DFT results

Calculations on nitrogen replacing sulfur (N_S) in SnPb2STe2 in P-3m1, trigonal (1 of 4 replaced) with HSE06 (remark: doubtful: it includes the strain energy of another functional's geometry) yield an energy of substitution of 3.6 eV.
With HSE06, we obtain for Cl substituting for S (next to 1 Mo and 2 W) in a sheet of WMoS2Te2 (1 in 12) a calculated largest energy gap near the Fermi level of 1.318 eV and a calculated E_gap (HOMO-LUMO) of 0.000 eV.
Calculations on ScYO3 in R-3, rhombohedral with LDA yield a calculated largest energy gap near the Fermi level of 4.326 eV and a calculated E_gap (HOMO-LUMO) of 4.326 eV. Experiment gives ScYO3 (phase not stated) a band gap of 5.8 eV (film, co-sputtered on Ge).
Calculations on CaAuBi in F-43m with r2SCAN yield a length of lattice vector a of 6.908 Å. As measured, it has a = 6.851 Å (diffraction).
Calculations on Zr2Hf(001) surface in Cmcm, orthorhombic (10.1 Å thin film) with PBEsol yield a vacuum work function of 4.3 eV.
Calculations on Cs2Sb in Pnma, orthorhombic with r2SCAN yield a mean atomic volume of 49 Å^3/atom. Measurements on Cs2Sb (Pnma) find a volume of 46.27 Å³/atom (diffraction).
With PET-OMat-S (machine-learned potential), we obtain for vanadium replacing tungsten (next to 4 Ti and 10 W) in W7Ti2 in P-3m1, trigonal (1 of 28 replaced) an energy of substitution of 0.2 eV.
Calculations on a neutral aluminum vacancy (V_Al) in Sn2Al3CoY3 in P31m, trigonal (calculated in a cell of 27 atoms) with HSE06 yield an electronic density of states near the Fermi level (within about 0.4 eV) of 0.288 states/eV per atom.
With PBEsol, we obtain for PtKF6 in R-3m, rhombohedral an electronic density of states near the Fermi level (within about 0.4 eV) of 0.925 states/eV per atom.
Calculations on GaScRbF7 in Amm2, orthorhombic with SevenNet-l3i5 (machine-learned potential) yield a highest zone-center phonon frequency of the computed cell of 532.8 cm-1.
Calculations on AlNiIrZr(110) surface in F-43m, cubic (8.8 Å thin film) with r2SCAN yield a vacuum work function of 4.1 eV.
Calculations on BiTiHf in Pnma, orthorhombic with SOGGA11 yield an electronic density of states near the Fermi level (within about 0.4 eV) of 0.818 states/eV per atom.
With HSE06, we obtain for Al5Co2Ti in P2/m, monoclinic an electronic density of states near the Fermi level (within about 0.4 eV) of 0.370 states/eV per atom.
Calculations on lithium replacing indium (Li_In) in TiAl3-type InPd3 (1 of 8 replaced) with rMS-RPBEl yield an electronic density of states near the Fermi level (within about 0.4 eV) of 0.756 states/eV per atom.
With r²SCAN+D3(BJ)-ATM+SOC, we obtain for LuTeH(11-20) surface in P-6m2, hexagonal (3.9 Å thin film) an E_vac − E_VBM of 5.7 eV.
With rMS-RPBEl, we obtain for the (110) surface of In2SnBr2I2 in C2/m (12.4 Å film) an electron affinity of 3.4 eV.
Calculations on SnPb2SeTe2(11-20) surface in P3m1, trigonal (8.9 Å thin film) with MS0 yield a calculated band gap Eg of 1.0 eV.
With LDA, we obtain for a neutral phosphorus antisite on the silicon site (P_Si) in a sheet of SiP (calculated in a cell of 64 atoms) a vacuum work function of 4.4 eV.
With LAK, we obtain for tungsten replacing vanadium (W_V) in VInO4-V (1 of 4 replaced) (remark: doubtful: it includes the strain energy of another functional's geometry) an energy of substitution of 0.3 eV.
Calculations on a neutral cobalt antisite on the vanadium site (Co_V) in CoFeVTi in F-43m, cubic (calculated in a cell of 32 atoms) with PBEsol (remark: doubtful: the cell isn't fully relaxed) yield an electronic density of states near the Fermi level (within about 0.4 eV) of 1.097 states/eV per atom, a spin polarization near EF of 22.16 %, a net spin magnetisation per cell of 9.119 μB and a highest spin moment of any atom of 0.978 μB.
With r2SCAN, we obtain for Ni10NbTa in P-1, triclinic a mean atomic volume of 12 Å^3/atom.
With r2SCAN, we obtain for ZnHgTe2(100) surface in Pna21, orthorhombic (7.7 Å thin film) an E_vac − E_VBM of 5.3 eV.
With PBEsol, we obtain for AgIrGe2(100) surface in Pmn21, orthorhombic (5.5 Å thin film) a mean nearest-neighbor separation of 2.449 Å, an extent of the slab's atomic coordinates along the surface normal of 5.211 Å and a separation of the closest pair of atoms of 2.325 Å.
Calculations on a neutral silver vacancy (V_Ag) (site 1 of 2) in MnAg2MgO4 in P2/m, monoclinic (32-atom supercell, referenced to the pure elements) with r2SCAN yield a formation enthalpy of 2.0 eV.